Computed values

| Crystal | Space group | System | measured | Method | Remark | Result |
|---|---|---|---|---|---|---|
| CsRb2TeF | P4/mmm | - | - | SevenNet-l3i5 (machine-learned potential) | - | lowest zone-centre optic mode frequency (negative when imaginary) 12.29 cm-1 |
| Ag2 Al2 S1 Se2 Te1 | P1 | at 6 GPa | - | CAM-B3LYP | - | theoretical electronic band gap 5.11 eV |
| Ca4 Mg1 Se5 | R3̄m | - | - | DFT-PBEsol | without LO-TO splitting | highest-frequency Γ mode without LO–TO splitting 284 cm-1 |
| Au1 Sn2 | Pnnm | - | - | DFT (LDA) | - | DOS within ~0.2 eV of E_F 0.344 states/eV per atom |
| Al2 In3 P1 Sb4 | R3m | - | - | PET-OMat-S (machine-learned potential) | - | lowest zone-centre optic mode frequency (negative when imaginary) 25.82 cm-1 |
| Be2 Mg1 S2 Se1 | Cc | - | - | hybrid DFT (HSE06) | - | lattice constant a 6.319 Å; unit-cell parameter b 11.21 Å; lattice constant c 6.340 Å; density ρ 2.890 g cm⁻³; average nearest-neighbor distance 2.174 Å; angle between the a and c axes of the conventional cell 108.4 deg |
| Cl4 I2 In1 Na3 | P1̄ | biaxial ε_∥ = +2%, (001) plane | - | DFT-PBEsol | - | cell volume per atom 29.8 Å^3/atom |
| Ruddlesden-Popper distrontium titanate | I4/mmm | +1.5% [100]/[001] shear strain | - | r2SCAN+rVV10 | - | strain energy E_s 0.690 meV/atom; shear stress σ_s 1.095 GPa |
| Hg2 Mg1 O7 Zn4 | R3m | - | - | MACE-MPA-0 (machine-learned potential) | - | lowest zone-centre optic mode frequency (negative when imaginary) 15.03 cm-1 |
| B3 N2 P1 | Imm2 | - | - | DFT (r2SCAN) | - | m_e* 0.33 m_e |
| Ca1 Se1 Sn1 Sr2 Te3 | Pm | - | - | HISS | doubtful: it includes the strain energy of another functional's geometry | ΔE_mix vs. P2/m Sr₂CaSnTe₄ and P2/m Sr₂CaSnSe₄ 11.02 meV/atom |
| Al1 Bi4 In3 | P4̄3m | - | - | DFT-PBEsol | metallic, and in good metals electrons carry most of the heat; the lattice part leaves out scattering by electrons, so may be too high | lowest zone-centre optic mode frequency (negative when imaginary) 18.34 cm-1; isotropic average of the lattice thermal conductivity tensor at 300 K 4.061 W/m·K; direction-averaged lattice contribution to the thermal conductivity at 300 K with every element isotopically pure 4.062 W/m·K |
| K2 Pd1 S2 | Cmc2₁ | - | - | revPBE0 | - | cell volume per atom 25.9 Å^3/atom |
| strontium zincate | R3̄m | biaxial ε_∥ = +1.2%, (0001) plane | unstrained SrZnO2 (Pnma): volume = 13.90 Å³/atom (diffraction) | DFT-PBEsol | - | cell volume per atom 18.7 Å^3/atom |
| S1 Ti3 | R3̄c | - | - | vdW-DF2 | - | enthalpy of formation -0.52 eV atom⁻¹ |
| Cl5 Fr2 Nb1 Se1 | I4mm | uniaxial strain ∥ [001]: +3%, transverse dimensions constant | - | DFT (r2SCAN) | without LO-TO splitting | highest-frequency Γ mode without LO–TO splitting 337 cm-1 |